rhombohedral Zn₂SnGeO₆ (R3, #146), (0001) biaxial strain, ε = -1.6% by MACE-MPA-0 (machine-learned potential) => volume per atom 10.6 Å3/atom
tetragonal Hf₂TaNbC₄ (I4/mmm, #139) by PET-OMAD-S (machine-learned potential) => volume per atom 11.5 Å3/atom
orthorhombic Ge₂N₂O (Imm2, #44), uniaxially strained by -3% along [010] by PBE+D3 => volume per atom 13.7 Å3/atom [lab value: unstrained Ge2N2O (Cmc21): volume 13.68 Å³/atom (diffraction)]
orthorhombic Ga₄P₂AsSb (Pmm2, #25) by DFT-PBEsol => volume per atom 22.6 Å3/atom
cubic CuLi₂Sn (Fm3̄m, #225) by DFT-PBE => volume per atom 15.8 Å3/atom [lab value: CuLi2Sn (F-43m): volume 15.49 Å³/atom (diffraction)]
cubic RuCoCu₂ (Fm3̄m, #225) by SevenNet-l3i5 (machine-learned potential) => volume per atom 12.6 Å3/atom
rhombohedral HfSnSe₄ (R3̄m, #166) by DFT-PBEsol => volume per atom 23.9 Å3/atom
TaVCSn (Pmm2), at 10 GPa by PET-MAD-S 1.6 (machine-learned potential) => volume per atom 16.1 Å3/atom
rhombohedral ZrSi₄C₅ (R3m, #160) by SevenNet-l3i5 (machine-learned potential) => volume per atom 11.7 Å3/atom
rhombohedral ScY₃O₆ (R3, #146) by DFT-PBEsol => volume per atom 13.5 Å3/atom
orthorhombic HfNbVWO₈ (Pmmm, #47) by DFT-PBEsol => volume per atom 11.4 Å3/atom
cubic NaBiSe₂ (Fd3̄m, #227) by PBE+D3 => volume per atom 26.9 Å3/atom
hexagonal AlBP₂ (P6̄m2, #187) by PBE+D3(BJ) => volume per atom 19.5 Å3/atom
monoclinic HfTi₂VO₈ (P2, #3), uniaxially strained by -2% along [010] by PET-OMat-S (machine-learned potential) => volume per atom 12.3 Å3/atom
orthorhombic HfSnO₄ (Cmmm, #65) by PET-MAD-S 1.6 (machine-learned potential) => volume per atom 12.3 Å3/atom
AgMnBO3 (C2/c) by PBE+U => volume per atom 12.2 Å3/atom